Computed values

Task: estimate the r²SCAN result for ZrFe6Ge6 (space group No. 191) (ferromagnetically ordered).
Answer: electronic density of states near the Fermi level (within about 0.4 eV) 0.472 states/eV per atom, degree of spin polarisation around EF -20.19 % and maximum local spin moment 2.520 Bohr magnetons
Experiment gives ZrFe6Ge6 (P6/mmm) an ordered moment of 1.96 μB (for Fe, 2 K, powder neutron diffraction).

Q: What does PBE give for ScNbO4 (space group No. 115)?
A: The calculated bandgap energy is 1.9 eV.
When ScNbO4 (monoclinic wolframite-type, P2/c) is measured, the band gap is 4.8 eV (powder, UV-vis diffuse reflectance).

Q: What does PBE give for Hg3Ni2Sb3 (space group Pn-3m)?
A: The maximum local spin moment is 0.000 Bohr magnetons.

Task: estimate the PBEsol result for NaCl-type NaH.
Answer: G_VRH 20.30 GPa, Young's modulus (Voigt–Reuss–Hill average) 47.49 GPa, stiffness matrix element C11 47.29 GPa, stiffness matrix element C12 12.32 GPa and stiffness matrix element C44 22.42 GPa

Task: estimate the PBE result for Y4AsO4Cl (space group C2/m).
Answer: unit-cell parameter a 13.67 Å, unit-cell parameter b 3.860 Å, lattice parameter c 7.849 Å, mass per unit volume 4.814 g/cc, average nearest-neighbour interatomic distance 2.376 Å and conventional-cell β 118.0 °

Task: estimate the B3LYP result for NiZrF6 (space group No. 225).
Answer: maximum local spin moment 1.805 Bohr magnetons

Q: What does PBE+D3(BJ) give for MgSnO2 (space group P4mm)?
A: The effective mass of electrons is 0.51 mₑ.

Q: What does PBEsol give for Y2InGaO6 (space group R3) (at 16 GPa)?
A: The cell volume per atom is 12 Å3/atom.